{"formula": "monoclinic ordered Ga1.5Al0.5NP", "sg": "#8", "xc": "hybrid DFT (HSE06)", "volume per atom [Å³ per atom]": 15.2}
{"formula": "orthorhombic barium strontium bismuth oxide (Ba3SrBi2O)", "sg": "#71", "xc": "MACE-MPA-0 (machine-learned potential)", "volume per atom [Å³ per atom]": 36.6}
{"formula": "B2 RhMg", "xc": "optB88-vdW", "volume per atom [Å³ per atom]": 15.3, "measured": "volume 14.88 Å³/atom (diffraction)"}
{"formula": "hexagonal Ti6AlSiC4", "sg": "#187", "xc": "r²SCAN+rVV10+SOC", "volume per atom [Å³ per atom]": 12.3}
{"formula": "rhombohedral magnesium cyanamide", "sg": "#166", "xc": "DFT (r2SCAN)", "volume per atom [Å³ per atom]": 10.8}
{"formula": "hexagonal calcium magnesium germanide (CaMgGe)", "sg": "#186", "xc": "DFT (r2SCAN)", "volume per atom [Å³ per atom]": 23.3}
{"formula": "orthorhombic cadmium platinum tin oxide (CdPtSn2O6)", "sg": "#65", "case": "uniaxial [001] strain of -1.5%", "xc": "BLYP", "volume per atom [Å³ per atom]": 13.8}
{"formula": "rhombohedral nickel cobalt oxide (NiCoO2)", "sg": "#166", "case": "under biaxial strain of +3.6% in the (0001) plane", "xc": "MACE-MPA-0 (machine-learned potential)", "volume per atom [Å³ per atom]": 11.1}
{"formula": "monoclinic palladium tin telluride (PdSnTe4)", "sg": "#12", "xc": "DFT (LDA)", "volume per atom [Å³ per atom]": 27.0}
{"formula": "orthorhombic PdSe2F", "sg": "#20", "xc": "hybrid DFT (HSE06)", "volume per atom [Å³ per atom]": 19.0}
{"formula": "tetragonal Mg2ZrCu intermetallic", "sg": "#139", "xc": "EAM (force field)", "volume per atom [Å³ per atom]": 18.9}
{"formula": "LiAlS2", "sg": "I-42d", "xc": "PET-MAD-S 1.6+D3(BJ) (machine-learned potential)", "volume per atom [Å³ per atom]": 19.5}
{"formula": "monoclinic ordered VTa0.5Nb0.5C2", "sg": "#10", "xc": "OFR2", "volume per atom [Å³ per atom]": 10.1}
{"formula": "cristobalite-type PNO", "sg": "#24", "case": "under biaxial strain of +1% in the (010) plane", "xc": "DFT (PBEsol)", "volume per atom [Å³ per atom]": 12.9}
{"formula": "orthorhombic Ta2NbWRu2 intermetallic", "sg": "#65", "case": "pressurized to 15 GPa", "xc": "hybrid DFT (HSE06)", "volume per atom [Å³ per atom]": 15.2}
{"formula": "tetragonal Zr3AgZn2 intermetallic", "sg": "#123", "xc": "DFT (r2SCAN)", "remark": "doubtful: it relaxed to a cell whose proportions differ from the given one's by over 8%", "volume per atom [Å³ per atom]": 18.9}